r2SCAN+rVV10 gives γ-gallium monoselenide(0001) surface a semilocal electron affinity of 3.80 eV and a semilocal ionisation energy of 5.11 eV. In experiments on GaSe (P-6m2), the ionisation energy is 5.4 eV (ultraviolet photoemission in ultrahigh vacuum). In experiments on GaSe (phase not stated), the electron affinity is 3.35 eV.